DFT results

| crystal | symmetry | method | result | expt. |
|---|---|---|---|---|
| rhombohedral YOF | R-3m | evGW0 | calculated band gap 7.73 eV | band gap = 7.2 eV (powder) |
| U2Ta | P6/mmm | PET-OMat, harmonic (on a structure that the potential relaxed and DFT didn't) | lowest optical phonon at Γ (negative if imaginary) by a learned potential 75 cm⁻¹; highest phonon at Γ without the LO shift by a learned potential 143 cm⁻¹; lowest phonon among the waves that double the cell (negative if imaginary) by a learned potential -69 cm⁻¹; most imaginary phonon (negative, or 0 if there is none) by a learned potential -69 cm⁻¹; top of the phonon spectrum by a learned potential 176 cm⁻¹ | - |